Formula; Symmetry; Theory; Calculated minimum direct energy gap [eV]; lab value
cubic CaTiO3; Pm-3m; PW91; 2.350; CaTiO3 (orthorhombic perovskite, Pnma): smallest direct gap 3.5 eV (Gamma-Gamma, approximate)
cubic ZnIn2S4; Fd-3m; HSE06@PBE; 2.631; ZnIn2S4 (P63mc): band gap 2.46 eV (powder, diffuse reflectance)